orthorhombic Cs2BaSnBr5Cl (Amm2) | DFT-PBE (remark: doubtful) | electron effective mass 0.31 electron masses
hexagonal ScN (P63/mmc), +1.5% biaxial strain parallel to (0001), zero out-of-plane strain | GLLB-SC | electron effective mass 0.46 electron masses
WZ InP, -1% equibiaxial strain in (11-20) | DFT-PBEsol | electron effective mass 0.06 electron masses; vs experiment: InP (P63mc): electron mass = 0.078 m_e (nanostructure, along c, magneto-photoluminescence up to 29 T)
rhombohedral CdPtH6 (R-3), at 6 gigapascals | DFT (LDA) | electron effective mass 0.41 electron masses